DFT results

La4Au2Zn5Ag [Fmm2] by DFT (r2SCAN) -> formation energy per atom -0.5 eV/atom
ordered Ga0.5Al0.5BN2 [R3m], at 5 GPa by DFT (r2SCAN) -> unit cell dimension a 2.847 Å, cell parameter along the c axis 28.17 Å, ρ_calc 4.393 g/cc, average nearest-neighbor distance 1.655 Å, minimum distance from Ga to its nearest neighbors 1.850 Å, longest Ga–X distance (X = first-shell neighbor) 1.922 Å
zinc-blende ZnS by DFT-PBEsol -> average κL at 300 K 40.63 W/(m K), lattice thermal conductivity (κxx + κyy + κzz)/3 at 300 K with one isotope per element 47.44 W/(m K); vs experiment: thermal conductivity = 27 W/(m K) (300 K)
IrAlS [Pmn21] by DFT-PBEsol (remark: without LO-TO splitting) -> maximum zone-center phonon frequency (no LO-TO splitting) 448 cm^-1
ordered Cs0.25K0.75Cl [Cmmm] by r2SCAN+D3(BJ) -> static relative permittivity 5
Al2RuCu [Fm-3m] by DFT (r2SCAN) -> ρ_calc 6.945 g/cc, average nearest-neighbor distance 2.570 Å, unit cell dimension a 5.935 Å, ⟨d⟩ from the Al site to its 8 NNs 2.570 Å
Cs2HgF5 [P4/mmm] by PET-MAD-S 1.6 (machine-learned potential) -> elastic stiffness constant C44 7.31 GPa, Voigt-Reuss-Hill Poisson ratio ν_VRH 0.303, longitudinal sound speed in the polycrystalline material 2.565 km/s, vt (polycrystal) 1.364 km/s, ΘD (elastic) 158.8 K
Sn2TiS5Se [Cm] by rVV10 -> formation energy per atom -0.7 eV/atom